Compound & Symmetry & System & Method & Remark & Result & lab value \\
\hline
ScNi$_{2}$Al$_{2}$ & P4/nmm, tetragonal & (100) face, 5.7 Å film & HSE12s & - & calculated band gap 0.0 eV & - \\
Ta3W4Cr & P4/mmm & (110) surface, 6.7 Å film & DFT (PBEsol) & - & density of states within about 0.2 eV of the Fermi level 0.897 states/eV per atom & - \\
stannite Cu$_{2}$CdSnS$_{4}$ & - & substitutional palladium on the tin site (PdSn), 1 in 4 & TM & doubtful: it includes the strain energy of another functional's geometry & substitution energy 2.0 eV & - \\
ScPtNiGa & P$\bar{6}$m2, hexagonal & (11$\bar{2}$0) face, 4.1 Å film & r2SCAN meta-GGA & - & mean distance to the nearest neighbour 2.493 Å; distance between the film's outermost nuclei 2.149 Å; shortest distance between two atoms 2.425 Å & - \\
PdNiF$_{2}$ & R$\bar{3}$m, rhombohedral & - & r²SCAN-L & doubtful: it includes the strain energy of another functional's geometry & formation energy -1.1 eV/atom & - \\
CuNi$_{3}$Al$_{6}$ & Amm2, orthorhombic & - & OFR2 & doubtful: the cell and its end members may not have kept one structure & energy of mixing from Ni2Al3 and Cu2Al3 in the I4/mmm structure 8.053 meV/atom & - \\
Rh$_{2}$NiGa$_{3}$ & P4/mmm, tetragonal & substitutional tin on the gallium site (SnGa) (14-fold site), 1 in 12 & DFT (PBEsol) & - & density of states within about 0.4 eV of the Fermi level 0.461 states/eV per atom & - \\
hexagonal Mn$_{3}$Ge & - & - & DFT-LDA & - & density of states within about 0.4 eV of the Fermi level 1.551 states/eV per atom; spin polarisation near the Fermi level 1.38 %; largest spin moment on one atom 1.851 μB & ordered moment 2.2 μB (hexagonal, breathing kagome, for Mn, 10 K, polarized neutron diffraction) \\
Pt9In2Bi & P4/mmm & neutral Pt-on-In antisite, 24-atom cell, from the pure elements & mBEEF & doubtful: it includes the strain energy of another functional's geometry & formation energy 2.5 eV & - \\
zinc-blende InSb & F$\bar{4}$3m, cubic & substitutional aluminum on the indium site (AlIn), 1 in 16 & MACE-MPA-0 (machine-learned potential) & - & substitution energy -0.1 eV & - \\
MnCoAl$_{12}$ & Amm2, orthorhombic & - & r²SCAN+rVV10 & - & density of states within about 0.4 eV of the Fermi level 0.311 states/eV per atom & - \\
HCrO$_{2}$ & Cc, monoclinic & neutral missing hydrogen atom (VH), 32-atom cell, from the pure elements & MS-PBEl & doubtful: it includes the strain energy of another functional's geometry & formation energy 1.3 eV & - \\